Calculated properties

- ScInSi2O7 (C2), (001) biaxial strain, ε = +1%: PBEsol lattice constant a 6.636 Å, lattice constant b 8.668 Å, lattice constant c 4.673 Å, density 4.159 g/cm³, mean distance to the nearest neighbour 1.723 Å, shortest distance from Sc to its first shell of neighbours 2.090 Å
- Si8C7Ge (P3m1): rev-vdW-DF2 lattice constant a 3.067 Å, lattice constant c 23.42 Å, density 3.320 g/cm³, mean distance to the nearest neighbour 1.923 Å
- TiNiSi2 (Pmn21), (001) biaxial strain, ε = +1.6%: PBEsol lattice constant a 3.845 Å, lattice constant b 5.520 Å, lattice constant c 4.891 Å, density 5.207 g/cm³, mean distance to the nearest neighbour 2.419 Å, shortest distance from Ni to its first shell of neighbours 2.378 Å
- HgZnSTe (P-4m2): PBE lattice constant a 4.272 Å, lattice constant c 12.25 Å, density 6.324 g/cm³, mean distance to the nearest neighbour 2.562 Å
- Sr2ZrNbO6 (I4/m): PBE lattice constant a 5.764 Å, lattice constant c 8.286 Å, density 5.494 g/cm³, mean distance to the nearest neighbour 2.167 Å, shortest distance from O to its first shell of neighbours 2.034 Å, longest distance from O to its first shell of neighbours 2.109 Å
- Li2TaNbO6 (Fm-3m): PBEsol lattice constant a 7.856 Å, density 5.257 g/cm³, mean distance to the nearest neighbour 2.125 Å
- NiAs-type molybdenum mononitride (P63/mmc), (0001) biaxial strain, ε = +1.5%: PBE lattice constant a 2.901 Å, lattice constant c 5.649 Å, density 8.870 g/cm³, mean distance to the nearest neighbour 2.191 Å, shortest distance from Mo to its first shell of neighbours 2.191 Å, longest distance from Mo to its first shell of neighbours 2.191 Å [lab value: unstrained MoN (hexagonal): density = 9.2 g/cm³ (298 K)]
- HfSiCSn (R3m), at a pressure of 3 GPa: PBE lattice constant a 3.224 Å, lattice constant c 47.32 Å, density 7.889 g/cm³, mean distance to the nearest neighbour 2.255 Å, mean distance from the Hf site to its first shell of neighbours 3.024 Å
- Sr2HfTiO6 (I4/m), (001) biaxial strain, ε = +1.5%: PBEsol lattice constant a 5.684 Å, lattice constant c 7.973 Å, density 6.414 g/cm³, mean distance to the nearest neighbour 2.107 Å, shortest distance from O to its first shell of neighbours 1.940 Å, longest distance from O to its first shell of neighbours 2.076 Å
- cadmium selenite (CdSeO3) (Pnma), (010) biaxial strain, ε = +0.8%: PBEsol lattice constant a 6.319 Å, lattice constant b 7.980 Å, lattice constant c 5.356 Å, density 5.888 g/cm³, mean distance to the nearest neighbour 1.843 Å, shortest distance from Se to its first shell of neighbours 1.728 Å [lab value: CdSeO3 (Pnma): a = 6.277, b = 8.085, c = 5.294 Å (298 K, diffraction, on the paper's own axes)]
- Ag3Cu3Sn2 (Pm), -0.75% uniaxial strain along [010]: LDA lattice constant a 4.962 Å, lattice constant b 4.433 Å, lattice constant c 5.651 Å, density 10.04 g/cm³, mean distance to the nearest neighbour 2.703 Å, shortest distance from Sn to its first shell of neighbours 2.696 Å
- BaCo2As4 (Fddd): PBE lattice constant a 5.748 Å, lattice constant b 9.943 Å, lattice constant c 20.92 Å